Simulation summary

VWN2 in Imm2, -1% biaxial strain in the (010) plane
functional: PET-OMAD-S (machine-learned potential)
cell volume per atom: 9 Å³ per atom

Sn3Si7 in I-4m2
functional: DFT (LDA)
electronic DOS in a window of about ±0.2 eV centered on the Fermi energy: 0.140 states/eV per atom

Sn$_2$ZnSe$_3$ in P$\bar{3}$m1
functional: PET-OMAD-S (machine-learned potential)
cell volume per atom: 23 Å³ per atom

Ta$_2$CrC$_3$ in Immm
functional: DFT (PBEsol)
a: 3.097 Å
lattice constant b: 4.371 Å
cell parameter along the c axis: 9.159 Å
density: 12.05 g/cc
mean NN distance: 2.148 Å
minimum distance from Ta to its nearest neighbors: 2.159 Å

Ca$_2$Ge in Fm$\bar{3}$m
functional: PET-OMat-S (machine-learned potential)
bulk elastic modulus: 33 GPa

Fe3PtPdNi in Amm2
functional: SevenNet-0 (machine-learned potential)
remark: without LO-TO splitting
highest Γ-point phonon frequency: 263 1/cm

hexagonal LaBr3 in P63/m
functional: DFT (r2SCAN)
theoretical smallest valence-to-conduction band gap at the same k-point: 3.628 eV
experiment: band gap = 5.9 eV

ZrMoS$_4$, sheet, +1.2% equibiaxial in-plane strain
functional: DFT (PBEsol)
electronic DOS in a window of about ±0.2 eV centered on the Fermi energy: 0.633 states/eV per atom

KNaTa$_2$S$_6$ in P4/mmm
functional: PW91
remark: doubtful
electronic DOS in a window of about ±0.2 eV centered on the Fermi energy: 0.297 states/eV per atom

Li$_7$Mn$_4$CoO$_{12}$ in C2, (001) in-plane biaxial strain of +2%
functional: DFT (LDA)
remark: not the ground state
maximum site-projected spin moment: 3.353 μB

Pb$_2$SSe in R$\bar{3}$m
functional: rSCAN
remark: doubtful: it includes the strain energy of another functional's geometry
formation energy per atom: -0.7 eV per atom

NiIr in P4/mmm
functional: DFT (PBE)
cell volume per atom: 13 Å³ per atom

SnMgO2 in Imma, +2% biaxial strain in the (001) plane
functional: hybrid DFT (HSE06)
theoretical smallest valence-to-conduction band gap at the same k-point: 2.705 eV

SnSSe, sheet
functional: MACE-MPA-0 (machine-learned potential)
remark: without LO-TO splitting
highest Γ-point phonon frequency: 329 1/cm

InS in Pnnm, (100) in-plane biaxial strain of +3.6%
functional: DFT (PBE)
electron effective mass: 0.41 mₑ
experiment: unstrained InS (orthorhombic, Pnnm): electron mass = 0.4 m_e

Ba2SnTiO6 in I4/mmm, on the lattice of Pb2SnTiO6
functional: DFT (PBEsol)
static relative permittivity: 28

Y$_2$Ti$_2$O$_5$S$_2$ in I4/mmm
functional: DFT (PBEsol)
cell volume per atom: 15 Å³ per atom

Na$_3$Cl$_2$Br in I4/mmm
functional: HSE06@PBE
theoretical E$_{gap}$: 5.9 eV

Hf2RuNi in P4/mmm, +2% biaxial strain in the (001) plane
functional: DFT (PBEsol)
a: 3.232 Å
cell parameter along the c axis: 6.245 Å
density: 13.15 g/cc
mean NN distance: 2.760 Å
minimum distance from Ru to its nearest neighbors: 2.784 Å
longest Ru–X distance (X = first-shell neighbor): 2.784 Å

Sc$_3$InGa$_2$N$_6$ in Cm, (001) in-plane biaxial strain of +0.75%
functional: MACE-MPA-0 (machine-learned potential)
cell volume per atom: 11 Å³ per atom

NaCoZr2F11 in C2/m
functional: DFT (PBEsol)
cell volume per atom: 14 Å³ per atom
experiment: volume = 13.98 Å³/atom (293 K, diffraction)

TaAl$_5$ in R$\bar{3}$c, [0001] axis strained uniaxially by +2.25%
functional: DFT (LDA)
electronic DOS in a window of about ±0.4 eV centered on the Fermi energy: 0.300 states/eV per atom
tension-positive uniaxial stress: 5.169 GPa

HgAlGaS$_4$ in P2, +1.5% [010]/[100] shear strain
functional: DFT (PBEsol)
theoretical E$_{gap}$: 1.9 eV

LiLaAu$_4$Ge$_4$ in P4mm
functional: MACE-MPA-0 (machine-learned potential)
elastic stiffness c11: 95.69 GPa
elastic stiffness c12: 47.14 GPa
elastic stiffness c13: 63.44 GPa
elastic stiffness c33: 92.20 GPa
elastic stiffness c44: -36.01 GPa